Task: estimate the DFT (r2SCAN) result for cubic HfFe2O4 in Fd-3m.
Answer: density of states within about 0.4 eV of the Fermi energy 0.438 states/eV per atom, DOS spin polarization near E_F -99.87 % and maximum spin magnetic moment on a single atom 3.652 μ_B

Task: estimate the PET-OMat-S (machine-learned potential) result for Zn3CdHg2S6 in P1.
Answer: bulk modulus 58 GPa

Task: estimate the optB88-vdW result for wurtzite indium mononitride(10-10) surface in P63mc (9.3 Å film) (remark: doubtful: it includes the strain energy of another functional's geometry).
Answer: surface formation energy 1.41 J m-2

Q: What does DFT-LDA give for Co substituting for Si (next to 1 Ge and 3 Si) in GeSi2 in P-3m1 (under -1.2% of biaxial strain in the (0001) plane ({111} on the underlying cubic axes), 1 in 36)?
A: The theoretical E_gap (HOMO-LUMO) is 0.000 eV.

Q: What does DFT-LDA give for the neutral point defect Mg_Ti in normal spinel dimagnesium titanate (28-atom cell) (remark: doubtful: a missing or small moment may come from starting with too little spin, or none)?
A: The net μ_spin per cell is 0.000 μ_B and the maximum spin magnetic moment on a single atom is 0.000 μ_B.

Q: What does DFT (PBE) give for CuAu-I-type GaSb0.5As0.5?
A: The bulk modulus is 51 GPa.

Task: estimate the DFT (PBE) result for Heusler GaPd2Li (remark: doubtful).
Answer: density of states within about 0.4 eV of the Fermi energy 0.362 states/eV per atom

Task: estimate the DFT (PBE) result for the (11-20) surface of Rb2LiFeF6 in P-3m1 (9.1 Å film).
Answer: surface formation energy 0.23 J m-2

Q: What does DFT (PBEsol) give for TiSi2-type titanium digermanide?
A: The lattice constant a is 4.992 angstrom, the unit-cell parameter b is 8.526 angstrom, the cell parameter along the c axis is 8.733 angstrom, the volumetric mass density is 6.902 g/cm³, the mean nearest-neighbor separation is 2.609 angstrom and the minimum interatomic distance is 2.609 angstrom.
Experiment gives it a = 8.618, b = 5.037, c = 8.796 Å (powder XRD, on the paper's own axes) and a density of 6.69 g/cm³ (TiSi2 type, X-ray).

Q: What does PBEsol+D3(BJ) give for Si substituting for Sb (site 3 of 4) in a sheet of Sb6SSe4Te4 (16.7% Si) (remark: doubtful)?
A: The electron work function is 4.62 eV.

Q: What does vdW-DF-C09 give for 3C-gallium monophosphide(110) surface (17.3 Å film)?
A: The ionization potential (IP) is 5.17 eV.
Experiment gives it an ionisation energy of 6.01 eV ((110) face).

Task: estimate the DFT-LDA result for tetragonal Si3GeSn2 in I-4m2 (remark: doubtful: the gap is so narrow that the bands may be inverted).
Answer: effective mass of electrons 0.04 m_0

Q: What does PBE+D3(BJ) give for the (110) surface of stishovite (SiO2) in P42/mnm (11.9 Å film) (remark: doubtful: it includes the strain energy of another functional's geometry)?
A: The surface formation energy is 1.51 J m-2.
In experiments on SiO2 (amorphous), the mean surface energy is 0.259 J/m² (296 K, surface enthalpy, dried precipitated silica gel, heat of solution calorimetry).

Q: What does DFT (r2SCAN) give for the point defect S_N (site 1 of 3) in orthorhombic ordered Hf0.25Ti1.75N in Amm2 (1 in 8)?
A: The lattice constant a is 6.206 angstrom, the unit-cell parameter b is 7.079 angstrom, the cell parameter along the c axis is 7.218 angstrom, the mean distance between the dopant and its 6 nearest neighbours is 2.274 angstrom and the lattice volume change on a per-atom basis is 4.254 %.

Task: estimate the DFT-LDA result for corundum-type gallium sesquioxide(0001) surface (6.7 Å film).
Answer: ionization potential (IP) 7.42 eV

Task: estimate the DFT-LDA result for orthorhombic NbPb2ScO6 in Amm2.
Answer: lattice constant a 7.971 angstrom, unit-cell parameter b 5.730 angstrom and cell parameter along the c axis 5.812 angstrom

Task: estimate the vdW-DF-cx result for Mo substituting for Hf in HfZrCN in R3m (1 in 7).
Answer: density of states within about 0.4 eV of the Fermi energy 0.229 states/eV per atom

Task: estimate the DFT-LDA result for the neutral point defect S_C in rhombohedral Ga2CS in R3m (28-atom cell, from the pure elements) (remark: doubtful: it includes the strain energy of another functional's geometry).
Answer: defect formation energy -1.37 eV

Task: estimate the AM05 result for triclinic ordered Sn0.1Ge0.1Si0.8 in P1 (remark: doubtful: it includes the strain energy of another functional's geometry).
Answer: E_mix (ref. GeSi4 and SnSi4, both C2) 3.468 meV per atom

Q: What does HSE06@PBE give for theta-aluminum(III) oxide(100) surface (17.0 Å film)?
A: The ionization potential (IP) is 8.11 eV.

Q: What does DFT (PBEsol) give for the (100) surface of Ga3As2Sb in C2 (12.4 Å film)?
A: The ionization potential (IP) is 4.74 eV.

Task: estimate the DFT (r2SCAN) result for tetragonal TaWO4(100) surface in P-421m (7.5 Å film).
Answer: density of states within about 0.2 eV of the Fermi energy 0.145 states/eV per atom

Q: What does MACE-MPA-0 (machine-learned potential) give for tetragonal BiNa(110) surface in P4/mmm (12.0 Å film)?
A: The surface formation energy is 0.27 J m-2.

Q: What does DFT (r2SCAN) give for monoclinic Al3Cu4(100) surface in C2/m (4.2 Å film)?
A: The density of states within about 0.2 eV of the Fermi energy is 0.383 states/eV per atom.

Q: What does DFT (PBE) give for trigonal ZnMg2O3(10-10) surface in P-3m1 (7.8 Å film)?
A: The conduction band minimum below the vacuum level is 3.74 eV.

Q: What does DFT (PBE) give for the (110) surface of GeSe2 in I-42d (10.7 Å film)?
A: The surface formation energy is 0.40 J m-2.

Q: What does DFT (PBEsol) give for Ti2TaAl5 in P4/mmm?
A: The lattice constant a is 3.908 angstrom and the cell parameter along the c axis is 8.256 angstrom.

Q: What does DFT (PBE) give for the neutral point defect V_N in willemite-II trisilicon tetranitride (28-atom cell, N-rich) (remark: doubtful)?
A: The defect formation energy is 5.00 eV.

Q: What does DFT (PBE) give for a freestanding sheet of Sn2Si2S2TeSe5 (remark: doubtful: it includes the strain energy of another functional's geometry)?
A: The E_mix (reference: SnSiSSe3 and SnSiSTe3 sheets of the same type) is 15.01 meV per atom.

Task: estimate the PBE0@PBE result for a sheet of W3MoS8 in Cm (2 layers) (remark: doubtful).
Answer: ionization potential (IP) 5.80 eV

Task: estimate the PBE0@PBE result for the (010) surface of SiGe2N4 in P21/m (4.5 Å film).
Answer: theoretical E_g (direct) 2.494 eV

Task: estimate the MACE-MPA-0+D3(BJ) (machine-learned potential) result for orthorhombic Cu2KRbO4(010) surface in Amm2 (11.7 Å film).
Answer: surface formation energy 0.41 J m-2